DFT results

formula & space group & system & observed & method & result \\
\hline
WCrCoO6 & No. 149 & wavelength: 193 & - & HSE06 with independent particles & α_HSE06(193 nm) 81.53 per μm; ε∞ (HSE06-IPA) 6.59 \\
MgPdO3 & R-3 & wavelength: 193 & - & HSE06 with independent particles & α_HSE06(193 nm) 138.11 per μm; ε∞ (HSE06-IPA) 5.90; Abbe number from the HSE06 band structure 10.9 \\
double perovskite bismuth iron chromium oxide & - & wavelength: 193 & - & HSE06 with independent particles & α_HSE06(193 nm) 84.43 per μm; ε∞ (HSE06-IPA) 5.71; Abbe number from the HSE06 band structure 11.2 \\
β-tellurium trioxide & - & wavelength: 193 & - & HSE06 with independent particles & α_HSE06(193 nm) 38.65 per μm; ε∞ (HSE06-IPA) 3.93; Abbe number from the HSE06 band structure 23.2 \\
MnPdO4 & P21212 & wavelength: 193 & - & HSE06 with independent particles & α_HSE06(193 nm) 142.80 per μm; ε∞ (HSE06-IPA) 8.35 \\
MgTa2S4 & Pnnm & wavelength: 193 & - & HSE06 with independent particles & α_HSE06(193 nm) 103.94 per μm; ε∞ (HSE06-IPA) 10.16 \\
scheelite-type yttrium chromate(V) & - & wavelength: 193 & - & HSE06 with independent particles & α_HSE06(193 nm) 58.92 per μm; ε∞ (HSE06-IPA) 4.77 \\
Nb3La3Ca2O14 & No. 1 & wavelength: 193 & - & HSE06 with independent particles & α_HSE06(193 nm) 68.14 per μm; ε∞ (HSE06-IPA) 4.11; Abbe number from the HSE06 band structure 31.6 \\
CdMg5S6 & No. 12 & wavelength: 193 & - & HSE06 with independent particles & α_HSE06(193 nm) 95.12 per μm; ε∞ (HSE06-IPA) 5.21; Abbe number from the HSE06 band structure 22.8 \\
RbFeF6 & R-3 & wavelength: 193 & - & HSE06 with independent particles & α_HSE06(193 nm) 58.32 per μm; ε∞ (HSE06-IPA) 2.94; Abbe number from the HSE06 band structure 15.4 \\
iron(III) oxide (Fe2O3) & No. 12 & wavelength: 193 & Fe2O3 (R-3c): electronic permittivity 6.7 (single crystal, along c, infrared reflectivity) & HSE06 with independent particles & α_HSE06(193 nm) 77.38 per μm; ε∞ (HSE06-IPA) 4.64; Abbe number from the HSE06 band structure 15.0 \\